tetrataenite (FeNi), -4.5% biaxial strain in the (001) plane, other dimensions held; PBEsol (remark: without LO-TO splitting); highest-frequency Γ mode without LO–TO splitting: 345 1/cm
Ti5Si3 (P63/mcm); PBEsol; mean atomic volume: 15 Å3/atom; vs experimental value: volume = 15.57 Å³/atom (diffraction)
tetragonal PtCoNiSi₆ (I4mm); MACE-MPA-0 (machine-learned potential); elastic stiffness constant C$_{44}$: 40.82 GPa; ν$_H$: 0.393; isotropic aggregate V$_P$: 5.784 km s⁻¹; polycrystalline shear wave velocity: 2.428 km s⁻¹; Debye characteristic temperature from elastic data: 337.6 K
α-tin monoxide (P4/nmm, no. 129); LDA; density of electronic states g(E) within roughly 0.2 eV on either side of the Fermi level: 0.052 states/eV per atom
LaAu$_3$SiAl (P2/m, no. 10), -3% uniaxial strain along [100]; PBEsol; mean atomic volume: 19 Å3/atom
HfGeSi$_4$O$_{12}$ (C2, no. 5); HSE06; calculated smallest direct gap: 6.585 eV
Cu-Ni-Sn compound CuNi$_2$Sn (Fm-3m, no. 225); PBEsol; density of electronic states g(E) within roughly 0.2 eV on either side of the Fermi level: 0.533 states/eV per atom; average electron speed at the Fermi level: 6.310 10⁵ m/s
Cs2PdAgF6 (Fm-3m); vdW-DF-cx; formation energy: -2.2 eV atom⁻¹
TaTiN (tantalum titanium nitride) (P4/nmm, no. 129), +0.5% biaxial strain in the (100) plane; r²SCAN; density of electronic states g(E) within roughly 0.2 eV on either side of the Fermi level: 0.785 states/eV per atom; E(ε) − E(0): 0.732 meV atom⁻¹; avg. in-plane stress (+ = tension): 1.784 GPa
α-quartz SiO2 (P3221), -3% biaxial strain in the (0001) plane; HSE06@PBE; calculated smallest direct gap: 7.957 eV; vs experimental value: unstrained SiO2 (P42/mnm): optical gap = 8.75 eV (single crystal, 290 K, optical absorption threshold)
sodium nitrite (Imm2, no. 44), +0.8% uniaxial strain along [001]; BLYP+D3(BJ); E(ε) − E(0): 0.187 meV atom⁻¹; σ$_{uniaxial}$ (tensile > 0): 0.587 GPa
hexagonal boron nitride, +0.75% shear strain between [11-20] and [1-100]; rev-vdW-DF2; calculated smallest direct gap: 3.519 eV; vs experimental value: BN (hexagonal (h-BN), P63/mmc): smallest direct gap = 6.4 eV (film, 300 K, photocurrent spectroscopy)